Computed values

At the AM05 level, WSe3 (space group P6/mmm) shows a density of states within about 0.4 eV of the Fermi energy of 0.747 states/eV per atom. According to PET-OMat-S (machine-learned potential), lead hafnium oxide (PbHfO$_{3}$) (space group I4/m, #87) has a cell volume per atom of 17.7 Å³ per atom. As measured, PbHfO3 (Pbam) has a volume of 14.10 Å³/atom (100 K, diffraction). At the PET-OMAD-S (machine-learned potential) level, Al$_{2}$InBP$_{4}$ (space group P3m1, #156) (uniaxially strained by +1.5% along [0001], zero transverse strain) shows a ΔE vs. the undeformed cell of 2.791 meV atom⁻¹ and a uniaxial stress σ (positive in tension) of 3.030 GPa. At the DFT-PBE level, CoRu$_{4}$ (space group R$\bar{3}$m, #166) (ε$_{biax}$ = -1.2% in the (0001) plane) shows a cell volume per atom of 13.1 Å³ per atom. At the DFT (LDA) level, MoSeTe (space group P-6m2) (+2% biaxial strain in the (0001) plane) shows a cell volume per atom of 22.0 Å³ per atom. At the revPBE level, Ta (space group Im-3m) shows an elastic stiffness constant C$_{44}$ of 76.91 GPa. Experimentally, it has a C44 of 81.8 GPa (single crystal, 298 K, adiabatic). At the DFT-PBEsol level, HfN (space group P-6m2) shows an incompressibility of 259 GPa. When HfN (rock salt, Fm-3m) is measured, the bulk modulus is 306 GPa (from single-crystal elastic constants). According to SCAN, In$_{4}$PSb$_{3}$ (space group P3m1, #156) (fixed In$_{4}$AsSb$_{3}$ cell) has a density of states within about 0.2 eV of the Fermi energy of 0.045 states/eV per atom. According to MACE-MPA-0 (machine-learned potential), ZnMg$_{3}$O$_{4}$ (space group Pmmm, #47) ([001]–[100] shear strain: +1.12%) has a ΔE vs. the undeformed cell of 0.260 meV atom⁻¹ and a shear component of the stress tensor of 0.760 GPa. At the DFT-PBE level, Al8GaInP10 (space group Cm) (on the lattice of InGaAl8As10) shows an average electron effective mass of 0.14 m₀. According to DFT (LDA), VAsCl (space group Amm2, #38) has a magnetic moment per atom of 0.00 μB/atom. According to r2SCAN+D3(BJ), MoWS$_{4}$ (space group P$\bar{6}$m2, #187) (under uniaxial strain of +0.5% in the [0001] direction) has a wavenumber of the lowest-lying optical phonon at the Brillouin zone centre (negative if imaginary) of 28.15 cm^-1.